crystal & symmetry & case & experiment & theory & remark & result \\
\hline
V5Ta3 & P4/mmm & - & - & PET-OMAD-S (machine-learned potential) & - & c$_{44}$ 11.94 GPa; polycrystalline Poisson's ratio ν (Hill average) 0.437; v$_{L}$ (polycrystal) 4.225 km/s; transverse acoustic velocity v$_{T}$ in polycrystalline form 1.416 km/s; Debye temperature derived from elastic moduli 195.7 K \\
Sr2CoPd3Zn4 & P-4m2 & - & - & PET-OMat-S (machine-learned potential) & - & c$_{44}$ 22.16 GPa; polycrystalline Poisson's ratio ν (Hill average) 0.375; v$_{L}$ (polycrystal) 3.740 km/s; transverse acoustic velocity v$_{T}$ in polycrystalline form 1.673 km/s; Debye temperature derived from elastic moduli 207.7 K \\
CoCu$_{3}$In$_{4}$ intermetallic & P4/mmm & - & - & MACE-MPA-0 (machine-learned potential) & doubtful: it relaxed to a cell whose proportions differ from the given one's by over 8% & c$_{44}$ 15.25 GPa; polycrystalline Poisson's ratio ν (Hill average) 0.440 \\
AlB2-type niobium diboride & P6/mmm & - & Debye temperature = 846 K (polycrystal, calorimetric, low-temperature specific heat) & MACE-MPA-0 (machine-learned potential) & - & c$_{44}$ 250.5 GPa; polycrystalline Poisson's ratio ν (Hill average) 0.207; v$_{L}$ (polycrystal) 8.941 km/s; transverse acoustic velocity v$_{T}$ in polycrystalline form 5.437 km/s; Debye temperature derived from elastic moduli 843.1 K \\
Lu$_{2}$GeSe & R-3m & - & - & PET-OMat-S (machine-learned potential) & - & c$_{44}$ 56.75 GPa; polycrystalline Poisson's ratio ν (Hill average) 0.238; v$_{L}$ (polycrystal) 3.746 km/s; transverse acoustic velocity v$_{T}$ in polycrystalline form 2.197 km/s; Debye temperature derived from elastic moduli 253.0 K \\
Fe$_{9}$Al$_{2}$In intermetallic & P-3m1 & - & - & PET-OMat-S (machine-learned potential) & - & c$_{44}$ 47.05 GPa; polycrystalline Poisson's ratio ν (Hill average) 0.326; v$_{L}$ (polycrystal) 5.327 km/s; transverse acoustic velocity v$_{T}$ in polycrystalline form 2.706 km/s; Debye temperature derived from elastic moduli 386.3 K \\
Ba$_{4}$Pd$_{4}$Li$_{3}$AgZn$_{4}$ & R3m & - & - & PET-OMat-S (machine-learned potential) & - & c$_{44}$ 8.80 GPa; polycrystalline Poisson's ratio ν (Hill average) 0.338; v$_{L}$ (polycrystal) 3.069 km/s; transverse acoustic velocity v$_{T}$ in polycrystalline form 1.520 km/s; Debye temperature derived from elastic moduli 173.1 K \\
chalcopyrite CdGeAs2 & I-42d & - & C44 = 43.2 GPa (single crystal), Poisson's ratio = 0.32, longitudinal speed of sound = 3.78 km/s, Debye temperature = 241 K (chalcopyrite, calorimetric, 0 K value, low-temperature specific heat) & optB88-vdW & - & c$_{44}$ 33.67 GPa; polycrystalline Poisson's ratio ν (Hill average) 0.290; v$_{L}$ (polycrystal) 4.027 km/s; transverse acoustic velocity v$_{T}$ in polycrystalline form 2.190 km/s; Debye temperature derived from elastic moduli 243.1 K \\
Hf2Si5C7 & R3m & - & - & PET-OMat-S (machine-learned potential) & - & c$_{44}$ 23.57 GPa; polycrystalline Poisson's ratio ν (Hill average) 0.328 \\
Ca$_{2}$In$_{6}$Cd intermetallic & P-3m1 & - & - & MACE-MPA-0 (machine-learned potential) & - & c$_{44}$ 6.17 GPa; polycrystalline Poisson's ratio ν (Hill average) 0.402; v$_{L}$ (polycrystal) 2.816 km/s; transverse acoustic velocity v$_{T}$ in polycrystalline form 1.139 km/s; Debye temperature derived from elastic moduli 127.3 K \\
Pd5AuP & P4/mmm & - & - & PET-MAD-S 1.6 (machine-learned potential) & - & c$_{44}$ 36.26 GPa; polycrystalline Poisson's ratio ν (Hill average) 0.360; v$_{L}$ (polycrystal) 4.394 km/s; transverse acoustic velocity v$_{T}$ in polycrystalline form 2.053 km/s; Debye temperature derived from elastic moduli 276.9 K \\
Sr$_{6}$CTeCl$_{6}$ & P4/mmm & - & - & GAM & - & c$_{44}$ 12.17 GPa; polycrystalline Poisson's ratio ν (Hill average) 0.252; v$_{L}$ (polycrystal) 4.082 km/s; transverse acoustic velocity v$_{T}$ in polycrystalline form 2.350 km/s; Debye temperature derived from elastic moduli 243.1 K \\
Ba$_{2}$Zr$_{2}$O$_{5}$ (barium zirconium oxide) & P4/mmm & - & - & SevenNet-0 (machine-learned potential) & - & c$_{44}$ 43.69 GPa; polycrystalline Poisson's ratio ν (Hill average) 0.282; v$_{L}$ (polycrystal) 5.748 km/s; transverse acoustic velocity v$_{T}$ in polycrystalline form 3.166 km/s; Debye temperature derived from elastic moduli 408.9 K \\
Co$_{4}$Al$_{3}$Ni$_{3}$ intermetallic & P3m1 & - & - & PET-OMat-S (machine-learned potential) & - & c$_{44}$ 60.55 GPa; polycrystalline Poisson's ratio ν (Hill average) 0.316; v$_{L}$ (polycrystal) 5.872 km/s; transverse acoustic velocity v$_{T}$ in polycrystalline form 3.048 km/s; Debye temperature derived from elastic moduli 445.2 K \\
ordered Mg$_{0.8}$Zn$_{0.2}$Se$_{0.2}$Te$_{0.8}$ & I-4m2 & in the Cd$_{4}$ZnSeTe$_{4}$ lattice & - & PET-OMAD-S (machine-learned potential) & - & c$_{44}$ 17.38 GPa; polycrystalline Poisson's ratio ν (Hill average) 0.331; v$_{L}$ (polycrystal) 3.644 km/s; transverse acoustic velocity v$_{T}$ in polycrystalline form 1.830 km/s; Debye temperature derived from elastic moduli 193.1 K \\
ordered In$_{0.5}$Al$_{0.5}$Te & I4/mcm & - & - & PET-OMAD-S (machine-learned potential) & - & c$_{44}$ 17.20 GPa; polycrystalline Poisson's ratio ν (Hill average) 0.242; v$_{L}$ (polycrystal) 2.909 km/s; transverse acoustic velocity v$_{T}$ in polycrystalline form 1.697 km/s; Debye temperature derived from elastic moduli 182.6 K \\
WCo$_{4}$Ti$_{5}$ intermetallic & P4/mmm & - & - & SevenNet-0 (machine-learned potential) & - & c$_{44}$ 9.06 GPa; polycrystalline Poisson's ratio ν (Hill average) 0.451; v$_{L}$ (polycrystal) 5.042 km/s; transverse acoustic velocity v$_{T}$ in polycrystalline form 1.507 km/s; Debye temperature derived from elastic moduli 213.2 K \\
Mg$_{4}$ZrTaFe$_{2}$Rh$_{8}$ & I4/mmm & - & - & PET-OMat-S (machine-learned potential) & - & c$_{44}$ 83.89 GPa; polycrystalline Poisson's ratio ν (Hill average) 0.306; v$_{L}$ (polycrystal) 5.337 km/s; transverse acoustic velocity v$_{T}$ in polycrystalline form 2.820 km/s; Debye temperature derived from elastic moduli 380.1 K \\
RhCoInAl & F-43m & - & - & vdW-DF3-opt1 & - & c$_{44}$ 71.31 GPa; polycrystalline Poisson's ratio ν (Hill average) 0.379; v$_{L}$ (polycrystal) 5.169 km/s; transverse acoustic velocity v$_{T}$ in polycrystalline form 2.282 km/s; Debye temperature derived from elastic moduli 317.7 K \\
Li4WO5 & I4 & - & - & SevenNet-l3i5 (machine-learned potential) & - & c$_{44}$ 76.48 GPa; polycrystalline Poisson's ratio ν (Hill average) 0.205; v$_{L}$ (polycrystal) 5.068 km/s; transverse acoustic velocity v$_{T}$ in polycrystalline form 3.087 km/s; Debye temperature derived from elastic moduli 482.9 K \\
Hf3Pt2PdAl3 & P-62m & - & - & SevenNet-l3i5 (machine-learned potential) & - & c$_{44}$ 31.93 GPa; polycrystalline Poisson's ratio ν (Hill average) 0.436; v$_{L}$ (polycrystal) 3.950 km/s; transverse acoustic velocity v$_{T}$ in polycrystalline form 1.332 km/s; Debye temperature derived from elastic moduli 173.4 K \\
KGeP & P6$_{3}$mc & - & - & PET-MAD-S 1.6 (machine-learned potential) & - & c$_{44}$ 26.93 GPa; polycrystalline Poisson's ratio ν (Hill average) 0.213; v$_{L}$ (polycrystal) 4.890 km/s; transverse acoustic velocity v$_{T}$ in polycrystalline form 2.954 km/s; Debye temperature derived from elastic moduli 331.8 K \\
BaPt$_{2}$Ge (barium platinum germanide) & P6$_{3}$/mmc & - & - & SevenNet-l3i5 (machine-learned potential) & - & c$_{44}$ 12.15 GPa; polycrystalline Poisson's ratio ν (Hill average) 0.398; v$_{L}$ (polycrystal) 3.317 km/s; transverse acoustic velocity v$_{T}$ in polycrystalline form 1.365 km/s; Debye temperature derived from elastic moduli 158.4 K \\
Ru$_{4}$NiCu$_{5}$ intermetallic & P3m1 & - & - & MACE-MPA-0 (machine-learned potential) & - & c$_{44}$ 66.53 GPa; polycrystalline Poisson's ratio ν (Hill average) 0.318; v$_{L}$ (polycrystal) 5.385 km/s; transverse acoustic velocity v$_{T}$ in polycrystalline form 2.782 km/s; Debye temperature derived from elastic moduli 396.3 K \\